Formula & Symmetry & System & Theory & Remark & Result & experiment \\
\hline
Sm3S4 & I-43d & - & HSE06 & - & maximum local spin moment 5.275 Bohr magnetons & - \\
Pt$_2$MnZr & I$\bar{4}$m2 & collinear up-up-down state & PBEsol & - & nearest-neighbor distance averaged over all atoms 2.765 Å & - \\
NbW3S7Se & P3m1 & +1.5% biaxial strain in the (0001) plane & LDA & - & density of states N(E) averaged over approximately E$_F$ ± 0.4 eV 0.210 states/eV per atom & - \\
MnB & I41/amd & at 10 GPa & r²SCAN & - & density of states N(E) averaged over approximately E$_F$ ± 0.2 eV 0.302 states/eV per atom; spin polarisation in the vicinity of the Fermi level 4.45 %; maximum local spin moment 2.302 Bohr magnetons & - \\
Mg2Cd3Se4Te & Imm2 & - & HSE06 & - & volumetric mass density 4.719 g cm⁻³; nearest-neighbor distance averaged over all atoms 2.645 Å; unit-cell parameter a 4.366 Å; lattice constant b 4.367 Å; unit-cell parameter c 30.61 Å; mean bond length between the Cd site and its 4 nearest neighbours 2.689 Å & - \\
Zr$_3$O & R$\bar{3}$c & uniaxial strain ∥ [11$\bar{2}$0]: +1.5% & HSE06 & - & volume per atom 17.9 A^3/atom & unstrained Zr3O (R-3c): volume 17.83 Å³/atom (diffraction) \\
CsCl-type CdAg & - & +2.25% biaxial strain parallel to (001) & WC & - & density of states N(E) averaged over approximately E$_F$ ± 0.2 eV 0.252 states/eV per atom; Fermi velocity averaged over the Fermi surface 15.21 10⁵ m/s; average in-plane stress (σ$_{xx}$ + σ$_{yy}$)/2 (tensile > 0) 0.063 GPa & - \\
MnAg$_2$BaO$_4$ & I222 & - & PBEsol+DMFT & - & computed band gap E$_g$ 0.42 eV & - \\
ordered Hg$_{0.8}$Cd$_{0.2}$S$_{0.6}$Se$_{0.4}$ & R3m & keeping the Pb$_4$CdS$_3$Se$_2$ lattice & HSE06 & - & computed minimum direct band gap 0.627 eV & - \\
Pb$_3$S$_2$Se & C2/c & - & r²SCAN & - & bulk modulus 55 GPa & - \\
PtCu$_3$RuTa & Cm & Cm ordering, 42% unlike pairs & r2SCAN+SOC & doubtful: it includes the strain energy of another functional's geometry & energy relative to the R3m ordering 2.509 meV per atom & - \\
PtPdSb4 & Fd-3m & - & PBEsol & - & density of states N(E) averaged over approximately E$_F$ ± 0.4 eV 0.338 states/eV per atom; energy relative to the P4/mmm ordering 0.754 meV per atom & - \\
ordered Al$_{0.5}$In$_{0.5}$TaO$_4$ & Cm & - & PET-OMat-S (machine-learned potential) & - & bulk modulus 167 GPa & - \\
RhNaAs & P2$_1$3 & - & WC & - & density of states N(E) averaged over approximately E$_F$ ± 0.4 eV 0.620 states/eV per atom & - \\
ilmenite-type TiZnO$_3$ & - & (0001) in-plane biaxial strain of +3%, no out-of-plane cell relaxation & MACE-MPA-0 (machine-learned potential) & - & strain energy 25.93 meV per atom; average in-plane stress (σ$_{xx}$ + σ$_{yy}$)/2 (tensile > 0) 12.16 GPa & - \\
rutile VO$_2$ & - & two-up, two-down spin sequence & PBEsol & - & maximum local spin moment 0.693 Bohr magnetons; ΔE vs. the state converged from a ferromagnetic initial guess 46.01 meV per V atom; density of states N(E) averaged over approximately E$_F$ ± 0.4 eV 0.725 states/eV per atom & - \\